Calculated properties

r2SCAN meta-GGA run on Hg5Se3Te2 in C2/m finished: volume = 25.7 Å³/atom
DFT (PBEsol) run on lithium niobite (LiNbO2) finished: volume = 9.4 Å³/atom; vs measured: volume = 9.66 Å³/atom (diffraction)
r2SCAN meta-GGA run on NaInSnF6 in P312, -0.5% (0001) biaxial strain finished: theoretical band gap = 3.32 eV
r2SCAN meta-GGA run on Ag3NbS2TeSe in Cm, +1% (001) biaxial strain finished: volume = 29.7 Å³/atom
evGW0@r²SCAN run on KAu2PSe4 in I222, under 1.5 GPa pressure finished: theoretical band gap = 1.96 eV
optB88-vdW run on CoAuBi3 in P21/m, -1% (001) biaxial strain finished: density of states within about 0.2 eV of the Fermi level = 0.595 states/eV per atom
rSCAN run on Hf2NbSi in P4/mmm finished: theoretical band gap = 0.00 eV
r2SCAN meta-GGA run on CdZn3W4O16 in P2 finished: lowest optical phonon at the zone centre (negative if imaginary) = 69.26 cm⁻¹, mean electronic relative permittivity = 4.803, long-wavelength refractive index (mean over directions) = 2.192
r2SCAN meta-GGA run on KLiZnTe2 in P3m1 finished: density = 4.135 g/cm³, mean distance to the nearest neighbour = 2.833 Å, lattice constant a = 4.526 Å, lattice constant c = 8.301 Å, mean distance from the K site to its 9 nearest neighbours = 3.666 Å
SevenNet-0 (machine-learned potential) run on MgHgZn2TeSe3 in Cm finished: volume = 27.7 Å³/atom
DFT (PBEsol) run on Li2TeS in Cm (remark: doubtful: it relaxed to a cell whose proportions differ from the given one's by over 8%) finished: highest zone-centre vibration of the computed cell = 396.8 cm⁻¹, energy of mixing from LiS and LiTe in the P-1 structure = 35.98 meV/atom
PBEsol+DMFT run on SrPdBr6 in R-3m finished: largest lasting moment of a d shell in the paramagnet = 0.039 μB, largest instantaneous moment of a d shell = 0.992 μB
DFT-LDA run on Mg6LaHf in P4/mmm finished: volume = 22.6 Å³/atom
mBEEF run on Ru2Si in P-62m finished: density of states within about 0.2 eV of the Fermi level = 0.601 states/eV per atom
HSE12 run on CV2 in P-3m1, uniaxially strained by +3% along [0001] finished: theoretical band gap = 0.00 eV; vs measured: unstrained VC0.5 (alloy, orthorhombic, Pbcn): band gap = 0 eV (a metal, no gap)
LAK run on Al2Sn2Se3S in Fmm2 finished: density of states within about 0.2 eV of the Fermi level = 0.252 states/eV per atom
DFT (PBEsol) run on Ag2CdSe4 in I41/a, under 8 GPa pressure (remark: doubtful: the gap is so narrow that the bands may be crossed or inverted) finished: theoretical band gap = 0.11 eV
PET-OMAD-S+D3(BJ) (machine-learned potential) run on half-Heusler TiIrAs in F-43m (remark: without LO-TO splitting) finished: highest zone-center phonon frequency = 264 cm-1
r²SCAN+D3(BJ)-ATM run on CsKGeCl6 in F-43m finished: theoretical band gap = 2.47 eV
r²SCAN+SOC run on Cu2HgSnSe2Te2 in Fmm2, uniaxially strained by +1% along [010] finished: theoretical band gap = 0.00 eV
optB88-vdW run on SnGe5Pb2 in R3m finished: formation energy = 0.19 eV/atom
DFT (PBEsol) run on ScCu5S in P4/mmm finished: volume = 13.9 Å³/atom
HSE06 hybrid DFT run on Ta2Cu3IrAl2 in P4mm finished: theoretical band gap = 0.00 eV
PET-MAD-S 1.6 (machine-learned potential) run on AuSnSb in P3m1, under 3 GPa pressure (remark: doubtful: it relaxed to a cell whose proportions differ from the given one's by over 8%) finished: volume = 24.1 Å³/atom
DFT (PBEsol) run on Ir2PdGe3 in P4/mmm finished: bulk modulus = 188 GPa
HSE06 hybrid DFT run on BaCa2S3 in Immm finished: bulk modulus = 53 GPa
DFT-LDA run on Zr2PtAu in P4/mmm finished: theoretical band gap = 0.00 eV
r2SCAN meta-GGA run on K2Zn2STe2 in C2/m finished: static dielectric constant = 10.5
DFT (PBEsol) run on CaIrCuSi2 in I-4m2 finished: bulk modulus = 126 GPa
DFT-LDA run on Rb2HfClBr5 in I4mm finished: mean electronic relative permittivity = 3.381, long-wavelength refractive index (mean over directions) = 1.839, birefringence (extraordinary less ordinary index) = -0.029
DFT (PBEsol) run on Hf5Ni in P4/mmm, at the lattice parameters of Hf5Pd finished: lowest optical phonon at the zone centre (negative if imaginary) = 47.02 cm⁻¹
r²SCAN+SOC run on Na3Sc2AlSb3H3 in R3 (remark: doubtful) finished: mean electron effective mass = 1.47 m_e